First-principles data

1. CrInCa3O6 (R-3c, rhombohedral): PBE+U lattice parameter a 9.341 Å, lattice constant c 11.08 Å
2. ordered W0.5Mo0.5N (P-3m1, trigonal), -1.5% uniaxial strain along [1-100]: GGA-PBEsol lattice parameter a 2.803 Å, lattice constant c 5.714 Å, density 13.02 g cm⁻³, mean nearest-neighbour distance 2.161 Å, shortest N nearest-neighbour distance 2.160 Å, first-shell N bond distance (max.) 2.170 Å
3. vanadium metal (Im-3m, cubic), at 20 GPa: GGA-PBE lattice parameter a 2.906 Å, density 6.895 g cm⁻³, mean nearest-neighbour distance 2.517 Å, shortest V nearest-neighbour distance 2.517 Å, first-shell V bond distance (max.) 2.517 Å, change in cell volume -8.801 %; vs measured: V (bcc, Im-3m) at ambient pressure: a = 3.039 Å (298 K), density = 6.1 g/cm³
4. Sn3HfS8 (Cmmm, orthorhombic), at 1.5 GPa: r²SCAN lattice parameter a 9.287 Å, unit-cell edge length b 12.81 Å, lattice constant c 4.527 Å, density 4.877 g cm⁻³, mean nearest-neighbour distance 2.535 Å
5. Pb2TiNbO6 (P4/mmm), -0.75% biaxial strain in the (001) plane: GGA-PBE lattice parameter a 4.000 Å, lattice constant c 8.104 Å, density 8.340 g cm⁻³, mean nearest-neighbour distance 2.151 Å, shortest Ti nearest-neighbour distance 2.000 Å, first-shell Ti bond distance (max.) 2.014 Å
6. MoHfN2 (P3m1, trigonal), -1.6% biaxial strain in the (0001) plane: GGA-PBEsol lattice parameter a 2.891 Å, lattice constant c 17.31 Å, density 12.02 g cm⁻³, mean nearest-neighbour distance 2.194 Å, shortest Mo nearest-neighbour distance 2.171 Å, first-shell Mo bond distance (max.) 2.180 Å
7. ellisite (Tl3AsS3) (R3m), at 4 GPa: r²SCAN lattice parameter a 9.303 Å, lattice constant c 6.812 Å, density 7.651 g cm⁻³, mean nearest-neighbour distance 2.567 Å, shortest S nearest-neighbour distance 2.242 Å, first-shell S bond distance (max.) 2.242 Å; vs measured: Tl3AsS3 (R3m) at ambient pressure: a = 9.571, c = 6.989 Å (single crystal, single-crystal diffraction); Tl3AsS3 (ellisite, R3m) at ambient pressure: density = 7.18 g/cm³ (calculated from X-ray cell)
8. HfZrGe2O8 (I-4), -4.5% uniaxial strain along [001]: GGA-PBEsol lattice parameter a 4.916 Å, lattice constant c 10.03 Å, density 7.437 g cm⁻³, mean nearest-neighbour distance 1.840 Å, shortest Zr nearest-neighbour distance 2.157 Å, first-shell Zr bond distance (max.) 2.191 Å